Crystal	Space group	Case	Method	Remark	Result	expt.
UPt	Cmcm	-	PBEsol	doubtful: this method may have relaxed the cell to another structure than the given one	mean atomic volume 20.2 Å^3/atom	volume = 21.93 Å³/atom (diffraction)
InGa2N2As	P3m1	neutral N-site vacancy (next to 4 Ga), 48-atom cell	r²SCAN	-	mean outward NN displacement Δr around the defect -0.172 angstrom; maximum host-atom displacement 0.940 angstrom	-
Ba6Mg2In intermetallic	Fmmm	-	HSE06	-	computed E_gap 0.00 eV	-
ScIr6Si4	P-6m2	neutral Ir vacancy (4-fold site), 33-atom cell, from the pure elements	r²SCAN	-	defect formation enthalpy ΔHf 1.59 eV	-
NiSe4S2F2	Cm	-	rev-vdW-DF2	-	heat of formation -0.52 eV atom⁻¹	-
lanthanum yttrium silicide (LaY3Si4)	Cm	-	optB88-vdW	doubtful: it includes the strain energy of another functional's geometry	heat of formation -0.78 eV atom⁻¹	-
strontium aluminum silicide (SrAl3Si)	I4mm	neutral Si-site vacancy, 45-atom cell, from the pure elements	PET-MAD-S 1.6 (machine-learned potential)	-	defect formation enthalpy ΔHf 1.15 eV	-
Li2CuSn2 intermetallic	-	slab model of the (001) surface, about 10 Å thick	SCAN+rVV10	-	electron work function 3.93 eV	-
Ti2GaN	-	(11-20) film, about 9 Å thick (on the ordered crystal's own axes)	PBEsol	-	electron work function 3.26 eV	-
Ta5NbC3Se6	Cm	-	r2SCAN-L	-	density of states within about 0.4 eV of the Fermi energy 0.238 states/eV per atom	-
magnesium chromium cobalt sulfide (Mg2CrCo3S8)	R-3m	neutral Mg-site vacancy, 28-atom cell	PBEsol+DMFT	not the ground state	long-time d-shell moment in the paramagnet (maximum over sites) 3.097 μ_B; largest instantaneous d-shell magnetic moment 3.322 μ_B	-
MgGa12 intermetallic	Im-3	neutral H interstitial defect, 26-atom cell	PBEsol	-	density of states within about 0.4 eV of the Fermi energy 0.372 states/eV per atom	-